Computed values

Ti4N (space group C2/m, #12) was studied in DFT-r2SCAN, where its average volume per atom equals 14.5 A^3/atom.

La3Cu2 (space group R-3, #148) was studied in DFT-r2SCAN, where its average volume per atom equals 27.4 A^3/atom.

Within DFT-HSE06, ZnBeSi2N4 (space group P21, #4) is found to have an average volume per atom of 9.3 A^3/atom.

Ba3W2O9 (space group C2/c, #15) was studied in DFT-HSE06, where its average volume per atom equals 14.3 A^3/atom. Experiment gives Ba3W2O9 (R-3c) a volume of 14.80 Å³/atom (diffraction).

Within DFT-r2SCAN, Ba2Ag3Hg2 (space group Cmcm) is found to have an average volume per atom of 28.8 A^3/atom.

Within DFT-r2SCAN, Nd4Rh2Hg5 (space group P2/m, #10) is found to have an average volume per atom of 25.1 A^3/atom.

Nd4Cd3 (space group R-3) was studied in DFT-r2SCAN, where its average volume per atom equals 29.3 A^3/atom.

AgInGeSe4 (space group I-4) was studied in r2SCAN+rVV10, where its average volume per atom equals 25.9 A^3/atom.